Computed values

crystal; space group; theory; calculated energy band gap [eV]; measured
niobium mononitride; I41md; HSE06; 0.92; NbN (Fm-3m): band gap 0 eV (a metal, no gap)